Simulation summary

DFT (PBE) run on Al2GaSb3 in Cc finished: formation energy from the elements = -0.2 eV atom⁻¹
PBEsol+D3(BJ)+SOC run on BiSbSeTe2 in R3m, 2D slab, 1 monolayer (remark: doubtful: it includes the strain energy of another functional's geometry) finished: formation energy from the elements = -0.1 eV atom⁻¹
DFT (PBE) run on WTe2MoO12 in P4/mmm (remark: doubtful: it includes the strain energy of another functional's geometry) finished: formation energy from the elements = -1.2 eV atom⁻¹
DFT (PBEsol) run on titanium dioxide(B) in C2/m (remark: doubtful: it includes the strain energy of another functional's geometry) finished: formation energy from the elements = -3.1 eV atom⁻¹ [measured: TiO2 (P42/mnm): formation enthalpy -943.9 kJ/mol, or -3.261 eV/atom (298 K, CODATA review of thermochemical data)]
PBE+D3(BJ) run on KYF2I2 in R3m finished: formation energy from the elements = -2.5 eV atom⁻¹
DFT (PBEsol) run on PdNiGe2 in P21/m finished: formation energy from the elements = -0.4 eV atom⁻¹
DFT-LDA run on Bi2Sb2SeTe5 in Pm, sheet, 1 layer finished: formation energy from the elements = -0.1 eV atom⁻¹
DFT (PBE) run on TaNbTe8 in P422 finished: formation energy from the elements = -0.3 eV atom⁻¹
DFT (r2SCAN) run on Ti4PdPt3Sn2Si2 in Cmm2 finished: formation energy from the elements = -0.9 eV atom⁻¹
DFT (PBE) run on CsTlBr3 in Pm-3m finished: formation energy from the elements = -1.2 eV atom⁻¹
MACE-MPA-0 (machine-learned potential) run on SnHfPtSe6, sheet finished: formation energy from the elements = -0.7 eV atom⁻¹
revTPSS run on W2S5O in I4/mmm (remark: doubtful: it includes the strain energy of another functional's geometry) finished: formation energy from the elements = -0.2 eV atom⁻¹
MACE-MPA-0 (machine-learned potential) run on BAs in P-6m2, sheet, 1 layer (remark: doubtful: it includes the strain energy of another functional's geometry) finished: formation energy from the elements = 0.4 eV atom⁻¹
DFT (PBEsol) run on La2Sb in I4/mmm (remark: doubtful: it includes the strain energy of another functional's geometry) finished: formation energy from the elements = -0.9 eV atom⁻¹ [measured: formation enthalpy -293.8 kJ/mol (300 K, direct-reaction isoperibol calorimetry)]
vdW-DF2 run on WMoSe3Te in C2/m (remark: doubtful: it includes the strain energy of another functional's geometry) finished: formation energy from the elements = -0.2 eV atom⁻¹
DFT (r2SCAN) run on GaAlSbAs in I212121 (remark: doubtful: it includes the strain energy of another functional's geometry) finished: formation energy from the elements = -0.4 eV atom⁻¹